Simulation summary

Calculations on wurtzite InN (space group P63mc) with MACE-MPA-0+D3(BJ) (machine-learned potential) yield a shear modulus (Hill average) of 51.34 GPa, a Young's modulus (Hill average) of 134.9 GPa, an elastic constant C11 of 196.4 GPa, an elastic constant C12 of 97.34 GPa, an elastic constant C13 of 76.49 GPa and an elastic constant C33 of 191.9 GPa. Experimentally, InN (P63mc) has a C12 of 104 GPa (298 K). Experimentally, InN (P63mc) has a C11 of 225 GPa (film, grazing-incidence inelastic x-ray scattering), a C13 of 108 GPa (film, grazing-incidence inelastic x-ray scattering) and a C33 of 265 GPa (film, grazing-incidence inelastic x-ray scattering). Calculations on Zn3InScO6 (space group R3m) with MACE-MPA-0 (machine-learned potential) yield a shear modulus (Hill average) of 46.24 GPa, a Young's modulus (Hill average) of 124.0 GPa, an elastic constant C11 of 203.8 GPa, an elastic constant C12 of 121.3 GPa, an elastic constant C13 of 77.46 GPa and an elastic constant C33 of 208.0 GPa. With MACE-MPA-0 (machine-learned potential), we obtain for monoclinic GaAl₂As₃ (gallium aluminum arsenide) (space group #8) (Cm order with 39% unlike pairs) a shear modulus (Hill average) of 34.61 GPa, a Young's modulus (Hill average) of 90.46 GPa, a Poisson's ratio (Hill average) of 0.307, a Vickers hardness (empirical estimate) of 5.227 GPa, a longitudinal speed of sound in a polycrystal of 5.497 km/s and a transverse speed of sound in a polycrystal of 2.903 km/s. With PBEsol, we obtain for trigonal Ge₃S₂Se (space group #164) a shear modulus (Hill average) of 52.31 GPa, a Young's modulus (Hill average) of 126.0 GPa, an elastic constant C11 of 136.9 GPa, an elastic constant C12 of 28.93 GPa, an elastic constant C13 of 47.77 GPa and an elastic constant C33 of 116.6 GPa. Calculations on monoclinic Co₂GePd₂Si₃ (space group #6) with PET-OMat-S (machine-learned potential) yield a shear modulus (Hill average) of 63.97 GPa, a Young's modulus (Hill average) of 169.2 GPa, a Poisson's ratio (Hill average) of 0.323, a longitudinal speed of sound in a polycrystal of 5.771 km/s, a transverse speed of sound in a polycrystal of 2.953 km/s and an elastic Debye temperature of 410.6 K. With SevenNet-0 (machine-learned potential), we obtain for CuAu-I-type MnPd (remark: not the ground state) a shear modulus (Hill average) of 22.26 GPa, a Young's modulus (Hill average) of 63.24 GPa, an elastic constant C11 of 151.3 GPa, an elastic constant C12 of 122.6 GPa, an elastic constant C13 of 141.4 GPa and an elastic constant C33 of 147.5 GPa. With rigid-ion Morse (force field), we obtain for body-centered tetragonal zinc oxide a shear modulus (Hill average) of 29.06 GPa, a Young's modulus (Hill average) of 81.45 GPa, an elastic constant C11 of 141.8 GPa, an elastic constant C12 of 121.4 GPa, an elastic constant C13 of 132.7 GPa and an elastic constant C33 of 236.0 GPa. Experimentally, ZnO (P63mc) has a shear modulus of 44.2 GPa. Experimentally, ZnO (wurtzite, P63mc) has a Young's modulus of 124 GPa. With SevenNet-l3i5 (machine-learned potential), we obtain for monoclinic MgZn₄O₅ (magnesium zinc oxide) (space group #8) a shear modulus (Hill average) of 40.36 GPa and a Young's modulus (Hill average) of 109.7 GPa. Calculations on cubic Sc₃AlSi (scandium aluminum silicide) (space group #221) with LDA yield a shear modulus (Hill average) of 42.92 GPa, a Young's modulus (Hill average) of 106.5 GPa, an elastic constant C11 of 188.6 GPa, an elastic constant C12 of 8.23 GPa, an elastic constant C44 of 24.78 GPa and a Poisson's ratio (Hill average) of 0.240. With PET-OMat-S (machine-learned potential), we obtain for In2GaAl2P5 (space group Imm2) a shear modulus (Hill average) of 40.16 GPa and a Young's modulus (Hill average) of 101.4 GPa. With r²SCAN, we obtain for cubic perovskite CaF₃Tl a shear modulus (Hill average) of 26.85 GPa, a Young's modulus (Hill average) of 69.94 GPa, an elastic constant C11 of 125.1 GPa, an elastic constant C12 of 25.92 GPa and an elastic constant C44 of 17.36 GPa. With PET-OMAD-S (machine-learned potential), we obtain for monoclinic AgGaSSe (space group #7) (P1 order with 50% unlike pairs) a shear modulus (Hill average) of 17.81 GPa, a Young's modulus (Hill average) of 48.63 GPa, a highest zone-centre vibration of the computed cell of 330.1 cm⁻¹, an energy relative to the I212121 order of 3.819 meV/atom, a Poisson's ratio (Hill average) of 0.365 and a longitudinal speed of sound in a polycrystal of 3.976 km/s. Calculations on trigonal Al₃As₅In₃P (space group #156) with PET-OMat-S (machine-learned potential) yield a shear modulus (Hill average) of 31.66 GPa, a Young's modulus (Hill average) of 80.35 GPa, an elastic constant C11 of 102.1 GPa, an elastic constant C12 of 40.45 GPa, an elastic constant C13 of 28.96 GPa and an elastic constant C33 of 121.0 GPa. Calculations on rhombohedral Hf₂Ta₃V₂C₇ (hafnium tantalum vanadium carbide) (space group #160) with MACE-MPA-0 (machine-learned potential) yield a shear modulus (Hill average) of 206.1 GPa, a Young's modulus (Hill average) of 508.1 GPa, an elastic constant C11 of 583.3 GPa, an elastic constant C12 of 171.2 GPa, an elastic constant C13 of 195.9 GPa and an elastic constant C33 of 555.4 GPa. With PET-OMat-S (machine-learned potential), we obtain for cubic Li₃As (lithium arsenide) (space group #225) a shear modulus (Hill average) of 29.95 GPa, a Young's modulus (Hill average) of 71.41 GPa, an elastic constant C11 of 54.47 GPa, an elastic constant C12 of 30.72 GPa and an elastic constant C44 of 54.61 GPa. With MACE-MPA-0 (machine-learned potential), we obtain for hexagonal W₄GaAlC₂ (tungsten gallium aluminum carbide) (space group #187) a shear modulus (Hill average) of 92.85 GPa, a Young's modulus (Hill average) of 243.7 GPa, an elastic constant C11 of 328.0 GPa, an elastic constant C12 of 153.5 GPa, an elastic constant C13 of 172.8 GPa and an elastic constant C33 of 296.3 GPa.